Simulation summary

Task: estimate the DFT-PBEsol result for Nb3 O8 Ta1 (space group C222, orthorhombic) (at a pressure of 16 GPa).
Answer: average volume per atom 10.8 Å^3/atom

Q: What does PET-OMat-S (machine-learned potential) give for F1 H3 Na4 (space group Pm-3m, cubic) (+1% uniaxial deformation along [110])?
A: The average volume per atom is 13.8 Å^3/atom.

Task: estimate the PET-OMAD-S (machine-learned potential) result for Au3 Li1 (space group I4/mmm, tetragonal).
Answer: average volume per atom 15.9 Å^3/atom
In experiments on Au3 Li1 (Pm-3m), the volume is 15.68 Å³/atom (diffraction).

Q: What does DFT-PBEsol give for Ag3In3Bi2 (space group Pm) (-1% biaxial strain in the (001) plane)?
A: The average volume per atom is 23.7 Å^3/atom.

Q: What does DFT-PBEsol give for Co1 Fe1 Ni1 (space group P3m1, trigonal) (-1.5% uniaxial deformation along [0001])?
A: The average volume per atom is 10.5 Å^3/atom.

Q: What does SevenNet-l3i5 (machine-learned potential) give for Al3 As4 In1 (space group R3m, rhombohedral) (-1.6% isotropic strain within the (0001) plane)?
A: The average volume per atom is 24.6 Å^3/atom.

Task: estimate the DFT-PBEsol result for As1 Ga6 P4 Sb1 (space group Cm, monoclinic).
Answer: average volume per atom 21.7 Å^3/atom

Q: What does DFT-PBEsol give for Li2 Nb1 O6 Ta1 (space group R-3, rhombohedral)?
A: The average volume per atom is 10.6 Å^3/atom.

Q: What does DFT-PBE give for Ba1 O6 Sr1 Zr2 (space group Amm2, orthorhombic)?
A: The average volume per atom is 15.0 Å^3/atom.

Task: estimate the rVV10 result for Cl1 O1 Ti1 (space group Pmmn, orthorhombic) (-3% isotropic strain within the (001) plane).
Answer: average volume per atom 16.1 Å^3/atom
Experiment gives unstrained Cl1 O1 Ti1 (Pmmn) a volume of 17.14 Å³/atom (diffraction).

Q: What does DFT-PBEsol give for WMo3N4 (space group P2/m) (-0.5% uniaxial strain along [010])?
A: The average volume per atom is 9.8 Å^3/atom.

Task: estimate the PBE+D3(BJ) result for O1 Sr1 (space group P4/nmm, tetragonal).
Answer: average volume per atom 16.8 Å^3/atom
Experiment gives O1 Sr1 (Fm-3m) a volume of 17.01 Å³/atom (diffraction).